DFT results

We ran PBE+D3(BJ) on VMoSe3S (P3m1) and found that its V/N is 19 A^3/atom. We ran MACE-MPA-0 (machine-learned potential) on MoNiSi2 (P4/mmm) and found that its V/N is 13 A^3/atom. When CaMn4O8 (R-3m) is calculated with DFT (PBEsol), the V/N is 12 A^3/atom. When TeSe (C2) (C2 chemical order, 33% hetero-pairs) is calculated with DFT (PBEsol), the V/N is 29 A^3/atom. When Mo3Pt (Pm-3m) is calculated with PW91, the V/N is 16 A^3/atom. As measured, Mo3Pt (Pm-3n) has a volume of 15.50 Å³/atom (diffraction). When Al2SiGeO7 (Cm) is calculated with r2SCAN meta-GGA, the V/N is 10 A^3/atom. We ran PET-OMat-S (machine-learned potential) on LiMnAs (P4/nmm) and found that its V/N is 15 A^3/atom. When HfTi3O8 (C2/m) (-0.8% uniaxial strain along [001]) is calculated with GFN1-xTB (tight binding), the V/N is 10 A^3/atom. We ran MACE-MPA-0 (machine-learned potential) on scandium aluminate (R32) and found that its V/N is 10 A^3/atom. In experiments on ScAlO3 (Pnma), the volume is 9.30 Å³/atom (293 K, diffraction). We ran SevenNet-l3i5 (machine-learned potential) on Sn3Ge3N8 (P-6) (-3% equibiaxial strain in (0001)) and found that its V/N is 14 A^3/atom. When Ag2AuSn (P3m1) is calculated with SCAN, the V/N is 19 A^3/atom. When tin disulfide (Fd-3m) is calculated with MACE-MPA-0+D3(BJ) (machine-learned potential), the V/N is 23 A^3/atom. We ran r²SCAN+SOC on NbWAl6 (P4/mmm) and found that its V/N is 15 A^3/atom. We ran PBE+D3 on Hg4STe2Se (Pmm2) and found that its V/N is 31 A^3/atom. When BaPbNiO3 (Imm2) (2.5 GPa) is calculated with DFT (PBE), the V/N is 16 A^3/atom. When Pb2ZrHfO6 (Pmm2) (+1.6% uniaxial strain along [001]) is calculated with DFT (PBE), the V/N is 15 A^3/atom.